Computed values

At the r2SCAN meta-GGA level, CrAuNiS3 (P3m1, No. 156) shows an atomic volume of 17.4 Å3/atom.
According to r2SCAN meta-GGA, Ga2Pd (Fm-3m, No. 225) has an atomic volume of 17.3 Å3/atom.
According to r²SCAN+rVV10, ilmenite NaSbO3 has an atomic volume of 12.8 Å3/atom. Experiment gives it a volume of 12.92 Å³/atom (diffraction).
At the r²SCAN+rVV10 level, Bi6NiI (C2/m, No. 12) shows an atomic volume of 33.6 Å3/atom.